Simulation summary

As measured, Nb2Se3 (P21/m) has a Debye temperature of 223 K (monoclinic, Mo2S3 type, single crystal, calorimetric, relaxation calorimetry). Nb2Se3 in P21/m, no. 11 was studied in DFT-PBEsol, where its ΘD (elastic) equals 331.4 K. RuCo2NiSi8 in P4/mmm, no. 123 was studied in PET-OMat-S (machine-learned potential), where its lowest q = 0 optical phonon frequency ν_opt (minus sign if imaginary) equals 147.8 cm-1. When TaO (Fm-3m) is measured, the volume is 10.50 Å³/atom (diffraction). TaO in Fm-3m was studied in DFT (LDA), where its V/N equals 10.6 A^3/atom. Ge6SiC in R3m (-0.5% uniaxial strain along [0001]) was studied in DFT-r2SCAN, where its lowest q = 0 optical phonon frequency ν_opt (minus sign if imaginary) equals 58.89 cm-1. Within PBEsol+D3(BJ), HgGa2S2Se2 in C2 is found to have a computed energy band gap of 1.21 eV. Within DFT-r2SCAN, HfPtAl in P63/mmc, no. 194 is found to have a DOS within ~0.2 eV of EF of 0.738 states/eV per atom. Within DFT-r2SCAN, AlHf2Ti in P4/mmm, no. 123 is found to have a volumetric mass density of 9.269 g/cc, an average nearest-neighbor distance of 2.989 angstrom, a lattice parameter a of 3.038 angstrom, a cell length c of 8.380 angstrom and a mean bond length between the Al site and its 12 nearest neighbours of 2.997 angstrom. Within MACE-MPA-0 (machine-learned potential), Sr4PtAu in P4/mmm is found to have a Hill-averaged shear modulus GH of 11.57 GPa, a polycrystalline Young's modulus (Hill) of 30.59 GPa, an elastic stiffness coefficient c11 of 44.90 GPa, an elastic stiffness coefficient c12 of 32.00 GPa, an elastic stiffness coefficient c13 of 10.22 GPa and an elastic stiffness coefficient c33 of 63.47 GPa.